compound & symmetry & observed & functional & volume [Å³/atom] \\
\hline
PtIr & P4/nmm & - & r²SCAN & 14.8 \\
Sc2Pt4AlGe & Amm2 & - & r²SCAN & 16.5 \\
Au$_2$PdMg$_3$Sc$_3$ & P$\bar{6}$2m & - & r²SCAN & 19.8 \\
PbC$_4$O$_4$ & I4$_1$/amd & - & r²SCAN & 15.6 \\
LaCa$_5$Sr$_4$ & P4/mmm & - & r²SCAN & 47.9 \\
Ca$_4$GeS$_5$ & I4 & - & r²SCAN & 22.8 \\
Nd$_3$Te$_4$ & I$\bar{4}$3d & volume 29.95 Å³/atom (diffraction) & r²SCAN+rVV10 & 30.6 \\
WFeCa$_2$O$_6$ & P1 & - & r²SCAN+U & 12.0 \\